Calculated properties

Within SevenNet-0+D3(BJ) (machine-learned potential), monoclinic MoSeS (space group C2/m) (biaxial ε∥ = -1%, (100) plane) is found to have a V/N of 19 Å^3/atom.
In experiments on NaTaO3 (Pm-3m), the volume is 12.15 Å³/atom (diffraction). cubic NaTaO₃ was studied in PBE, where its V/N equals 13 Å^3/atom.